First-principles data

At the SevenNet-0 (machine-learned potential) level, KNa3I4 in Cmmm shows a shear modulus (Hill average) of 5.77 GPa, a Young's modulus (Hill average) of 15.00 GPa, a Poisson's ratio (Hill average) of 0.299, a longitudinal speed of sound in a polycrystal of 2.426 km/s, a transverse speed of sound in a polycrystal of 1.300 km/s and an elastic Debye temperature of 129.2 K.
According to PET-OMat-S (machine-learned potential), trigonal IrCoF6 in #143 has a shear modulus (Hill average) of 25.16 GPa, a Young's modulus (Hill average) of 60.54 GPa, a highest zone-centre vibration of the computed cell of 612.2 cm⁻¹, an energy relative to the R-3 order of 40.07 meV/atom, a Poisson's ratio (Hill average) of 0.203 and a longitudinal speed of sound in a polycrystal of 3.413 km/s.
According to MACE-MPA-0 (machine-learned potential), hexagonal AlAgPtY3Mg3 in #174 has a shear modulus (Hill average) of 25.37 GPa, a Young's modulus (Hill average) of 66.64 GPa, an elastic constant C11 of 94.79 GPa, an elastic constant C12 of 30.07 GPa, an elastic constant C13 of 55.22 GPa and an elastic constant C33 of 65.87 GPa.
According to PBEsol, ScIn3N4 in P-43m has a shear modulus (Hill average) of 47.60 GPa, a Young's modulus (Hill average) of 128.3 GPa, an elastic constant C11 of 174.6 GPa, an elastic constant C12 of 123.1 GPa and an elastic constant C44 of 71.74 GPa.
At the SevenNet-l3i5 (machine-learned potential) level, tetragonal CuRbCs4O2Se in #123 shows a shear modulus (Hill average) of 7.16 GPa, a Young's modulus (Hill average) of 19.07 GPa, an elastic constant C11 of 31.92 GPa, an elastic constant C12 of 10.44 GPa, an elastic constant C13 of 11.45 GPa and an elastic constant C33 of 40.03 GPa.
According to MACE-MPA-0 (machine-learned potential), monoclinic Au2Pd6V in #12 has a shear modulus (Hill average) of 52.78 GPa, a Young's modulus (Hill average) of 142.0 GPa, a Poisson's ratio (Hill average) of 0.345, a longitudinal speed of sound in a polycrystal of 4.187 km/s, a transverse speed of sound in a polycrystal of 2.038 km/s and an elastic Debye temperature of 272.1 K.
According to LDA, hexagonal BaSe in #194 has a shear modulus (Hill average) of 21.57 GPa, a Young's modulus (Hill average) of 55.29 GPa, an elastic constant C11 of 61.32 GPa, an elastic constant C12 of 32.16 GPa and an elastic constant C13 of 25.80 GPa.
According to rev-vdW-DF2, AsI2 in P-1 has a shear modulus (Hill average) of 7.22 GPa, a Young's modulus (Hill average) of 17.85 GPa and a Poisson's ratio (Hill average) of 0.235.
At the rigid-ion Morse (force field) level, orthorhombic perovskite TiMgO3 in #62 shows a shear modulus (Hill average) of 105.0 GPa, a Young's modulus (Hill average) of 264.9 GPa, a Poisson's ratio (Hill average) of 0.262, a longitudinal speed of sound in a polycrystal of 9.070 km/s, a transverse speed of sound in a polycrystal of 5.149 km/s and an elastic Debye temperature of 788.9 K. Experimentally, TiMgO3 (R-3) has a Debye temperature of 687 K (from elastic constants, from the density and sound velocities measured by Liebermann). Experimentally, TiMgO3 (ilmenite structure, R-3) has a longitudinal speed of sound of 8.38 km/s (polycrystal) and a transverse speed of sound of 4.49 km/s (polycrystal).
At the SevenNet-l3i5 (machine-learned potential) level, rhombohedral Lu6TeO12 in #148 shows a shear modulus (Hill average) of 75.47 GPa, a Young's modulus (Hill average) of 195.3 GPa, an elastic constant C11 of 251.8 GPa, an elastic constant C12 of 120.4 GPa, an elastic constant C13 of 99.76 GPa and an elastic constant C33 of 276.5 GPa.
At the MACE-MPA-0 (machine-learned potential) level, tetragonal Ga2IrNb5 in #139 shows a shear modulus (Hill average) of 37.44 GPa, a Young's modulus (Hill average) of 104.5 GPa, an elastic constant C11 of 271.1 GPa, an elastic constant C12 of 115.5 GPa, an elastic constant C13 of 152.7 GPa and an elastic constant C33 of 164.1 GPa.
According to PBEsol, rhombohedral CdCN2 in #166 has a shear modulus (Hill average) of 24.26 GPa, a Young's modulus (Hill average) of 67.25 GPa, an elastic constant C11 of 119.8 GPa, an elastic constant C12 of 61.80 GPa and an elastic constant C13 of 81.81 GPa.
At the Stillinger-Weber (force field) level, orthorhombic Zn6Se4TeS in #21 shows a shear modulus (Hill average) of 31.08 GPa, a Young's modulus (Hill average) of 81.38 GPa, a Poisson's ratio (Hill average) of 0.309, a longitudinal speed of sound in a polycrystal of 4.670 km/s, a transverse speed of sound in a polycrystal of 2.455 km/s and an elastic Debye temperature of 286.2 K.
At the MACE-MPA-0 (machine-learned potential) level, Sr2Ni2SiGe5 in Amm2 shows a shear modulus (Hill average) of 38.67 GPa, a Young's modulus (Hill average) of 98.99 GPa, a Poisson's ratio (Hill average) of 0.280, a longitudinal speed of sound in a polycrystal of 4.634 km/s, a transverse speed of sound in a polycrystal of 2.562 km/s and an elastic Debye temperature of 316.9 K.
At the PET-OMAD-S (machine-learned potential) level, tetragonal Sc2Y2Ge2N in #139 shows a shear modulus (Hill average) of 61.97 GPa, a Young's modulus (Hill average) of 151.8 GPa, an elastic constant C11 of 203.1 GPa, an elastic constant C12 of 49.16 GPa, an elastic constant C13 of 37.98 GPa and an elastic constant C33 of 174.4 GPa.
According to SevenNet-l3i5 (machine-learned potential), Ta2AuNiCu2In2 in P-4m2 (remark: doubtful: it relaxed to a cell whose proportions differ from the given one's by over 8%) has a shear modulus (Hill average) of 28.48 GPa, a Young's modulus (Hill average) of 80.57 GPa, an elastic constant C11 of 204.0 GPa, an elastic constant C12 of 133.0 GPa, an elastic constant C13 of 142.8 GPa and an elastic constant C33 of 173.4 GPa.
According to PET-MAD-S 1.6+D3(BJ) (machine-learned potential), InNbF8 in Amm2 has a shear modulus (Hill average) of 31.59 GPa, a Young's modulus (Hill average) of 77.21 GPa, a Poisson's ratio (Hill average) of 0.222, a longitudinal speed of sound in a polycrystal of 4.270 km/s, a transverse speed of sound in a polycrystal of 2.552 km/s and an elastic Debye temperature of 364.1 K.
At the SevenNet-l3i5 (machine-learned potential) level, monoclinic ordered BeSiP0.5As1.5 in #5 shows a shear modulus (Hill average) of 45.18 GPa, a Young's modulus (Hill average) of 115.9 GPa, a Poisson's ratio (Hill average) of 0.283, a longitudinal speed of sound in a polycrystal of 6.388 km/s, a transverse speed of sound in a polycrystal of 3.515 km/s and an elastic Debye temperature of 439.2 K.
At the r2SCAN+D3(BJ) level, CdI2-type SiS2 in P-3m1 shows a shear modulus (Hill average) of 33.81 GPa, a Young's modulus (Hill average) of 81.99 GPa, an elastic constant C11 of 217.1 GPa, an elastic constant C12 of 45.68 GPa and an elastic constant C13 of 6.67 GPa.
At the r2SCAN level, monoclinic Zn2BaRb2S4 in #12 shows a shear modulus (Hill average) of 14.24 GPa, a Young's modulus (Hill average) of 35.36 GPa, a Poisson's ratio (Hill average) of 0.241, a longitudinal speed of sound in a polycrystal of 3.410 km/s and a transverse speed of sound in a polycrystal of 1.992 km/s.
At the PET-OMat-S (machine-learned potential) level, tetragonal Pb4Fe in #124 shows a shear modulus (Hill average) of 12.71 GPa, a Young's modulus (Hill average) of 33.15 GPa, an elastic constant C11 of 37.29 GPa, an elastic constant C12 of 13.70 GPa, an elastic constant C13 of 25.19 GPa and an elastic constant C33 of 76.75 GPa.
At the SevenNet-l3i5+D3(BJ) (machine-learned potential) level, trigonal ordered InTe0.25Se0.5S0.25 in #156 shows a shear modulus (Hill average) of 9.89 GPa, a Young's modulus (Hill average) of 26.30 GPa, an elastic constant C11 of 53.37 GPa, an elastic constant C12 of 26.81 GPa, an elastic constant C13 of 14.41 GPa and an elastic constant C33 of 29.94 GPa.
According to SevenNet-0 (machine-learned potential), monoclinic In3YLa2Se6 in #12 has a shear modulus (Hill average) of 14.55 GPa, a Young's modulus (Hill average) of 37.87 GPa, a Poisson's ratio (Hill average) of 0.301, a longitudinal speed of sound in a polycrystal of 3.096 km/s, a transverse speed of sound in a polycrystal of 1.651 km/s and an elastic Debye temperature of 175.3 K.
According to MACE-MPA-0 (machine-learned potential), Pd2Co3In2 in C2/m has a shear modulus (Hill average) of 33.07 GPa, a Young's modulus (Hill average) of 90.80 GPa, a Poisson's ratio (Hill average) of 0.373, a longitudinal speed of sound in a polycrystal of 4.085 km/s, a transverse speed of sound in a polycrystal of 1.840 km/s and an elastic Debye temperature of 250.3 K.
At the PET-MAD-S 1.6 (machine-learned potential) level, hexagonal BiNaK2 in #194 shows a shear modulus (Hill average) of 9.92 GPa, a Young's modulus (Hill average) of 23.51 GPa, an elastic constant C11 of 29.47 GPa, an elastic constant C12 of 6.64 GPa, an elastic constant C13 of 4.65 GPa and an elastic constant C33 of 22.41 GPa.
According to r2SCAN, PbMgSn2Se4 in Cmmm has a shear modulus (Hill average) of 29.44 GPa, a Young's modulus (Hill average) of 75.07 GPa, a Poisson's ratio (Hill average) of 0.275, a longitudinal speed of sound in a polycrystal of 3.900 km/s, a transverse speed of sound in a polycrystal of 2.172 km/s and an elastic Debye temperature of 242.7 K.
According to PBEsol, monoclinic GdI3O9 in #14 has a shear modulus (Hill average) of 26.31 GPa, a Young's modulus (Hill average) of 64.61 GPa, a largest spin moment on one atom of 6.879 μB, a Poisson's ratio (Hill average) of 0.228, a longitudinal speed of sound in a polycrystal of 3.518 km/s and a transverse speed of sound in a polycrystal of 2.089 km/s.
According to PET-OMat-S (machine-learned potential), Ni2PdIn2 in P3m1 has a shear modulus (Hill average) of 31.11 GPa, a Young's modulus (Hill average) of 85.02 GPa, an elastic constant C11 of 148.3 GPa, an elastic constant C12 of 103.7 GPa, an elastic constant C13 of 63.15 GPa and an elastic constant C33 of 197.3 GPa.
At the MACE-MPA-0 (machine-learned potential) level, rhombohedral GaAu2CoSc4 in #166 shows a shear modulus (Hill average) of 31.40 GPa, a Young's modulus (Hill average) of 83.83 GPa, an elastic constant C11 of 127.9 GPa, an elastic constant C12 of 71.13 GPa, an elastic constant C13 of 52.86 GPa and an elastic constant C33 of 152.8 GPa.
At the PET-OMAD-S (machine-learned potential) level, rhombohedral ordered Cd0.375Zn0.625Se0.5Te0.5 in #160 shows a shear modulus (Hill average) of 19.16 GPa, a Young's modulus (Hill average) of 50.90 GPa, an elastic constant C11 of 76.00 GPa, an elastic constant C12 of 34.39 GPa, an elastic constant C13 of 33.07 GPa and an elastic constant C33 of 93.55 GPa.
According to GFN1-xTB (tight binding), trigonal Bi4InSe7 in #164 has a shear modulus (Hill average) of 15.70 GPa, a Young's modulus (Hill average) of 42.19 GPa, an elastic constant C11 of 78.86 GPa, an elastic constant C12 of 33.38 GPa, an elastic constant C13 of 35.02 GPa and an elastic constant C33 of 49.94 GPa.
According to PET-OMAD-S (machine-learned potential), rhombohedral Zn4SnTe5 in #166 has a shear modulus (Hill average) of 25.16 GPa, a Young's modulus (Hill average) of 65.76 GPa, an elastic constant C11 of 88.79 GPa, an elastic constant C12 of 39.10 GPa, an elastic constant C13 of 41.57 GPa and an elastic constant C33 of 88.27 GPa.